Simulation summary

We ran PET-OMAD-S (machine-learned potential) on ScInAl<sub>2</sub>As<sub>4</sub> (#156) and found that its cell volume per atom is 25.3 Å³ per atom.
We ran GGA-PBE on rutile-type magnesium fluoride (+2% biaxial strain in the (001) plane) and found that its wavenumber of the lowest-lying optical phonon at the Brillouin zone centre (negative if imaginary) is 102.1 1/cm, its average ε<sub>∞</sub> is 1.963, its directionally averaged long-wavelength refractive index is 1.401 and its Δn (n<sub>e</sub> − n<sub>o</sub>) is 0.009. Experimentally, unstrained MgF2 (P42/mnm) has a refractive index of 1.38 (at 500 nm) and a size of the birefringence of 0.012 (single crystal, at 589.3 nm). Experimentally, unstrained MgF2 (rutile, P42/mnm) has an electronic permittivity of 1.9.
When AgCrSe2 (R3m) (no spin) is calculated with mBJ, the calculated energy band gap is 0.00 eV. In the lab, AgCrSe2 (ordered layered phase, R3m) shows a band gap of 0.5 eV (single crystal, optical conductivity from reflectivity).
We ran GGA-PBE on Hg<sub>6</sub>S<sub>3</sub>Te<sub>2</sub>Se (#157) and found that its wavenumber of the lowest-lying optical phonon at the Brillouin zone centre (negative if imaginary) is 18.39 1/cm.